{"compound": "Ti6ZnSi", "space_group": "Pm-3", "method": "PET-OMAD-S (machine-learned potential)", "mean atomic volume [Å^3/atom]": 15.2}
{"compound": "Ag₂HgSnS₄", "space_group": "I4̄2m, #121", "system": "+0.5% uniaxial strain along [001]", "measured": "unstrained Ag2HgSnS4 (wurtzite-stannite, Pmn21): band gap 1.32 eV", "method": "r2SCAN+SOC", "calculated smallest direct gap [eV]": 0.274}
{"compound": "Sr₂IrCd", "space_group": "Cm, #8", "system": "+2.25% biaxial strain in the (001) plane, other dimensions held", "method": "DFT-PBEsol", "remark": "without LO-TO splitting", "ω_max(Γ) [cm-1]": 161}
{"compound": "ordered Mg₀.₅Zn₀.₅S₀.₅Se₀.₅", "space_group": "Cc, #9", "method": "SG4", "average high-frequency dielectric constant": 5.446, "static refractive index n(0) averaged over directions": 2.334}
{"compound": "TiNbZn₂", "space_group": "P4/mmm, #123", "system": "+1% uniaxial strain along [100]", "method": "HSE12", "remark": "without LO-TO splitting", "ω_max(Γ) [cm-1]": 291}
{"compound": "Cs₂PbBr₃I", "space_group": "I4mm, #107", "method": "PET-OMAD-S (machine-learned potential)", "mean atomic volume [Å^3/atom]": 45.0}
{"compound": "hexagonal-diamond Ge", "space_group": "P63/mmc", "system": "+2.4% biaxial strain in the (11-20) plane", "measured": "unstrained Ge (4-layer polytype, P63/mmc): highest zone-centre phonon 299 cm⁻¹ (powder, Raman)", "method": "Tersoff (force field)", "remark": "without LO-TO splitting", "ω_max(Γ) [cm-1]": 324}
{"compound": "tetragonal zircon BiVO4", "space_group": "I41/amd", "measured": "BiVO4 (C2/c): thermal conductivity 1.74 W/(m K) (polycrystal, 96% dense, 295 K, laser flash diffusivity with DSC heat capacity)", "method": "DFT-r2SCAN", "lowest q = 0 optical phonon frequency ν_opt (minus sign if imaginary) [cm-1]": 68.21, "direction-averaged lattice contribution to the thermal conductivity at 300 K [W m-1 K-1]": 2.242, "lattice contribution to the thermal conductivity normal to the c axis at 300 K [W m-1 K-1]": 1.923, "lattice thermal conductivity in the c direction at 300 K [W m-1 K-1]": 2.880, "κ_l,avg (300 K, no isotope scattering) [W m-1 K-1]": 2.243}
{"compound": "Ca4Si2Se7S", "space_group": "Pm", "system": "-0.8% biaxial strain in the (100) plane", "method": "DFT-PBEsol", "mean atomic volume [Å^3/atom]": 24.4}
{"compound": "Cu₂TiP₂", "space_group": "P3̄m1, #164", "system": "on the lattice of Cu2HfP2", "method": "DFT-r2SCAN", "⟨d_NN⟩ [Å]": 2.378, "⟨d⟩ from the Ti site to its 6 NNs [Å]": 2.623}
{"compound": "LaPtSi₂", "space_group": "R3̄m, #166", "method": "DFT-r2SCAN", "calculated density [g/cm3]": 8.164, "⟨d_NN⟩ [Å]": 2.635, "lattice parameter a [Å]": 4.109, "length of lattice vector c [Å]": 16.28, "⟨d⟩ from the Pt site to its 6 NNs [Å]": 2.484}
{"compound": "ScInAlN₃", "space_group": "P3m1, #156", "method": "DFT-r2SCAN", "remark": "doubtful", "directional harmonic mean hole mass ⟨1/m_h*⟩⁻¹ [m₀]": 0.695}